pseudobrookite MgTi2O5 (001), t_film = 5.0 Å; LDA+U; theoretical smallest direct gap: 3.350 eV; vs expt.: bulk MgTi2O5 (pseudobrookite, Cmcm): band gap 3.4 eV
InGaS3 (indium gallium sulfide) (space group R3c), (11-20) slab, t_film = 6.4 Å; HSE06@PBE; theoretical band gap: 2.0 eV; vs expt.: bulk InGaS3 (P61): band gap 2.73 eV (imaging spectroscopic ellipsometry)
Ba3In2Sb4 (barium indium antimonide) (space group C2/m); RPBE; density of states within about 0.4 eV of the Fermi level: 0.202 states/eV per atom
Ge; PET-OMAD-S (machine-learned potential); bulk modulus: 64 GPa; vs expt.: bulk modulus 77 GPa (diamond structure, single crystal)
YScTa2O8 (yttrium scandium tantalum oxide) (space group P2), neutral O(i) defect, 24-atom simulation cell, with respect to the elemental phases; DFT-PBE; formation energy: 1.4 eV
double perovskite Cs2NaLaCl6; PBE0@PBE; theoretical widest gap near the Fermi level: 7.479 eV; theoretical gap between filled and empty levels: 7.479 eV
Ga2AlSb3 (gallium aluminum antimonide) (space group P3m1), (11-20) slab, t_film = 8.6 Å; DFT-PBE; ionization energy: 4.6 eV
PtSTe (space group P3m1), (11-20) surface, 3.8 Å film; DFT (r2SCAN); theoretical band gap: 0.8 eV
PbO (lead oxide) (space group Pmn2_1), 2D slab, 3-layer-thick film; rev-vdW-DF2; theoretical band gap: 1.9 eV; vs expt.: bulk PbO (tetragonal, P4/nmm): band gap 1.9 eV (indirect)
Sc2GaN3 (scandium gallium nitride) (space group P-3m1); DFT-PBEsol; formation energy: -1.4 eV/atom
GaAlN2 (space group R3m); DFT-PBEsol; volume: 11 Å³/atom
Cu4Br3Cl (space group P-43m); PBE+SOC; mean electron effective mass: 0.15 m_e
rhombohedral Bi2Se3 (space group R-3m); PBE+D3(BJ) (remark: doubtful: the gap is so narrow that the bands may be crossed or inverted); theoretical band gap: 0.1 eV; vs expt.: band gap 0.3 eV (rhombohedral, single crystal)
wurtzite AlP (10-10) (space group P6_3mc), t_film = 10.0 Å; DFT-PBEsol; theoretical band gap: 1.7 eV; vs expt.: bulk AlP (phase not stated): band gap 2.45 eV (approximate)
Y-Ga compound YGa3 (space group P6_3/mmc), (0001) slab, t_film = 6.8 Å; DFT-PBEsol; work function: 3.6 eV
TaWSi4 (tantalum tungsten silicide) (space group P-1); PET-MAD-S 1.6 (machine-learned potential); shear modulus (Hill average): 150.1 GPa; Young's modulus (Hill average): 348.5 GPa; Poisson's ratio (Hill average): 0.161; longitudinal speed of sound in a polycrystal: 6.235 km/s; transverse speed of sound in a polycrystal: 3.963 km/s; elastic Debye temperature: 540.6 K